{"compound": "F6InNaRb2", "space_group": "I4/m", "system": "+3.6% biaxial strain in the (110) plane, other dimensions held", "method": "HSE06+BSE", "binding energy of the lowest zero-momentum exciton [eV]": 2.211, "lowest optically allowed excitonic transition energy [eV]": 5.727, "refractive index at 589 nm including excitonic effects": 1.506}
{"compound": "Cs2RbK3At6", "space_group": "Cm", "method": "PET-MAD-S 1.6 (machine-learned potential)", "cell volume per atom [A^3/atom]": 55.5}
{"compound": "Ga2Ti3", "space_group": "R-3m", "method": "r2SCAN", "magnetic moment per atom [μB per atom]": 0.27}
{"compound": "Ge2Pt3", "space_group": "P-3m1", "method": "optB88-vdW", "remark": "doubtful: the cells may differ in a second way, such as a distortion that only some of them made, so their differences needn't come from the stated change", "DOS within ~0.2 eV of E_F [states/eV per atom]": 0.469}
{"compound": "CaCuO2", "space_group": "P4/mmm", "system": "-1.5% uniaxial strain along [110]", "method": "r2SCAN", "lowest zone-centre optic mode frequency (negative when imaginary) [cm-1]": 139.2}
{"compound": "MoCo8", "space_group": "I4/mmm", "method": "PBEsol", "density ρ [g/cc]": 9.751, "average nearest-neighbor distance [Å]": 2.426, "unit-cell parameter a [Å]": 7.434, "c lattice constant [Å]": 3.497, "avg. NN distance at the Mo site (12 neighbors) [Å]": 2.507}
{"compound": "CaO16W4Zn3", "space_group": "P2", "method": "CAM-B3LYP", "calculated minimum direct band gap [eV]": 7.821}
{"compound": "SnSe (tin selenide)", "space_group": "P3m1", "system": "+2.4% biaxial strain in the (0001) plane, other dimensions held", "method": "HSE06", "calculated minimum direct band gap [eV]": 1.165, "lab value": "unstrained SnSe (orthorhombic (GeS-type, Pnma)): smallest direct gap 1.07 eV (single crystal, 20 K, photoreflectance)"}
{"compound": "AsB4PSb2", "space_group": "Pmm2", "system": "at 4 GPa", "method": "B3PW91", "calculated minimum direct band gap [eV]": 1.385}
{"compound": "NiPdW", "space_group": "Cmcm", "method": "r2SCAN", "remark": "without LO-TO splitting", "highest-frequency Γ mode without LO–TO splitting [cm-1]": 277}
{"compound": "Ir2VW", "space_group": "P4/mmm", "method": "r2SCAN", "density ρ [g/cc]": 17.99, "average nearest-neighbor distance [Å]": 2.693, "unit-cell parameter a [Å]": 2.750, "c lattice constant [Å]": 7.557, "avg. NN distance at the W site (12 neighbors) [Å]": 2.750}
{"compound": "Lu2Rh3Ge", "space_group": "R-3m", "method": "r²SCAN+SOC", "enthalpy of formation [eV atom⁻¹]": -0.96}
{"compound": "AsCd2P2Pb2Sb", "space_group": "C2", "method": "HSE06", "DOS within ~0.2 eV of E_F [states/eV per atom]": 0.019}
{"compound": "AlGaN3Sc", "space_group": "Imm2", "system": "-3% biaxial strain in the (001) plane", "method": "PBEsol", "calculated band gap [eV]": 1.29}
{"compound": "CaAl2S4 (calcium thioaluminate)", "space_group": "P-42m", "method": "MACE-MPA-0 (machine-learned potential)", "elastic stiffness constant C11 [GPa]": 57.70, "elastic stiffness constant C12 [GPa]": 50.48, "elastic stiffness constant C13 [GPa]": 32.21, "elastic stiffness constant C33 [GPa]": 74.98, "elastic stiffness constant C44 [GPa]": -0.96}
{"compound": "GeSi7", "space_group": "R3m", "method": "B3LYP", "calculated band gap [eV]": 1.75}